Calculated properties

orthorhombic YGaAlN₃ (Amm2), with the lattice vectors of YScAlN₃; LAK (remark: doubtful: so small a gap may close between the k-points); calculated band gap 0.1 eV
rhombohedral Sn₄S₇Se (R3m); PET-MAD-S 1.6 (machine-learned potential); lowest zone-center optical phonon frequency (negative if imaginary) 61.49 cm-1
trigonal Sn₂Re₂S₇Se (P3m1), +1% (0001) biaxial strain; PBE+D3(BJ); calculated band gap 0.0 eV
NbAg (Pmma); r2SCAN; E_f 0.3 eV per atom
B1 SiC; PBEsol; ρ_calc 4.053 g/cm³; mean distance to the closest neighbouring atom 2.018 Å; lattice constant a 4.035 Å; closest interatomic contact involving silicon 2.018 Å [experiment: SiC (alpha, wurtzite, P63mc): density = 3.21 g/cm³ (300 K)]
Hf₂VSe₆, two-dimensional structure, biaxial in-plane strain ε = +0.5%; PET-OMat-S (machine-learned potential); E_strain 0.431 meV per atom; average in-plane stress σ2D (+ tensile, − compressive) 0.356 N/m
trigonal WMoSSe₃ (P3m1), -1% (0001) biaxial strain; PBE+D3(BJ); lattice constant a 3.213 Å; c 12.65 Å; ρ_calc 8.058 g/cm³; mean distance to the closest neighbouring atom 2.484 Å; minimum distance from Se to its nearest neighbors 2.515 Å; longest Se–X distance (X = first-shell neighbor) 2.532 Å
monoclinic NbTiSi₄ (C2/m); PBE; density of states N(E) averaged over approximately EF ± 0.4 eV 0.387 states/eV per atom
W2Nb2S7Se (Pm); PBE+D3(BJ); E_f -1.0 eV per atom
hexagonal Mg₅ZnO₆ (P6̄m2); PBE+rVV10L; effective mass of electrons 0.35 m0
cubic PbHfO3 (Pm-3m), started as Pm-3m; PBE; calculated min. direct gap 2.431 eV [experiment: PbHfO3 (perovskite, Pbam): band gap = 3.4 eV (optical measurement)]
H₂FeO₂, two-dimensional structure, biaxial in-plane strain ε = -1%; r2SCAN+rVV10; net magnetization 0.8 μB/atom